Calculated properties

orthorhombic InPt4 (Imma, no. 74) | HISS | calculated E_gap: 0.0 eV
ordered Hg0.5Zn0.5S, (11-20)-cut slab, thickness ≈ 8 Å, indices referred to the ordered cell | HSE06 | calculated E_gap: 2.4 eV
orthorhombic AsS6Sb3 (Pmc21, no. 26) | HSE06+D3(BJ) | calculated E_gap: 1.5 eV
CuGe3As4 (Pmn21), (110) surface, 10.4 Å film | PBEsol (remark: doubtful: the gap is so narrow that the bands may be crossed or inverted) | calculated E_gap: 0.0 eV
tetragonal V3W5(1 1 0) slab (P4/mmm, no. 123), 10.9 Å thin film | r2SCAN+SOC | calculated E_gap: 0.0 eV
triclinic Re2SSeTe2 (P-1, no. 2), two-dimensional (2D) nanosheet, 3-layer | LDA | calculated E_gap: 0.7 eV
tetragonal NbPdZr2(1 1 0) slab (P4/mmm, no. 123), 4.7 Å thin film | r2SCAN+SOC | calculated E_gap: 0.0 eV
monoclinic Ni4Pd(0 0 1) slab (C2/m, no. 12), 15.9 Å thin film | PBEsol | calculated E_gap: 0.0 eV
orthorhombic AuBiOSe (Cmme, no. 67) | PBEsol | calculated E_gap: 0.0 eV
tetragonal Al4CuRh5 (P4/mmm, no. 123) | HSE06 | calculated E_gap: 0.0 eV
CdHg2SSe2 (Cmc21) | HSE06 | calculated E_gap: 0.6 eV
tetragonal S4SnY5(0 0 1) slab (I4/m, no. 87), 11.2 Å thin film | HSE12s | calculated E_gap: 0.0 eV
orthorhombic NiO5Ti2 (Cmcm, no. 63) | HSE06 | calculated E_gap: 3.2 eV
monoclinic Cu2O5Y2(1 0 0) slab (C2/m, no. 12), 17.2 Å thin film | HSE06 | calculated E_gap: 0.0 eV
orthorhombic CuSeY2(1 0 0) slab (Cmcm, no. 63), 3.9 Å thin film | HSE06 | calculated E_gap: 0.0 eV
monoclinic CuGaPt4(1 1 0) slab (C2/m, no. 12), 10.8 Å thin film | PBEsol | calculated E_gap: 0.0 eV
HfTiNi2SiGe (Cm) | HSE06 | calculated E_gap: 0.9 eV
Ag2Ba2Sn, (010)-cut slab, thickness ≈ 13 Å, indices referred to the ordered cell | HSE12 | calculated E_gap: 0.0 eV
monoclinic Ba2In2O5 (C2/m, no. 12) | HISS | calculated E_gap: 4.0 eV [experiment: Ba2In2O5 (Ima2): optical gap 2.94 eV (at an unstated temperature, by diffuse reflectance spectroscopy, on a polycrystal)]
tetragonal InIr2Nb2 (P4/mbm, no. 127) | r2SCAN+D3(BJ)-ATM | calculated E_gap: 0.0 eV
orthorhombic InZn3(1 1 0) slab (Cmcm, no. 63), 9.7 Å thin film | HSE12 | calculated E_gap: 0.0 eV
alpha-SiZr(1 1 0) slab, 9.9 Å thin film | HSE03 | calculated E_gap: 0.0 eV [experiment: bulk SiZr (B27, Pnma): band gap 0 eV (metallic, no gap)]
monoclinic Ga2Sr2Zn(0 1 0) slab (C2/m, no. 12), 7.1 Å thin film | HSE12 | calculated E_gap: 0.0 eV
monoclinic Ge2Pb4Se5Te (C2/m, no. 12) | r2SCAN0 | calculated E_gap: 1.3 eV
trigonal BaMoO6Sb(11-20) slab (P312, no. 149), 8.1 Å thin film | HSE06 | calculated E_gap: 0.0 eV
Mn4NiAuN2 (P-6m2), (11-20) surface, 5.6 Å film | HSE06 | calculated E_gap: 0.0 eV
monoclinic BaO3Pd (C2/m, no. 12) | TASK | calculated E_gap: 1.9 eV
ZrS (P4/nmm), (100) surface, 12.5 Å film | HSE06 | calculated E_gap: 0.0 eV [experiment: bulk ZrS (NaCl type, Fm-3m): band gap 0 eV (a metal, no gap)]
cubic FeMg4Nb4Ni4Ru3 (P-43m, no. 215) | PBEsol | calculated E_gap: 0.0 eV
tetragonal Co4Ge6Hf (I-42m, no. 121) | PBEsol | calculated E_gap: 0.0 eV
orthorhombic InNi2Zr2 (Cmmm, no. 65) | PBEsol | calculated E_gap: 0.0 eV
trigonal Ag3Ca2Mg(10-10) slab (P-3m1, no. 164), 4.3 Å thin film | HSE06 | calculated E_gap: 0.0 eV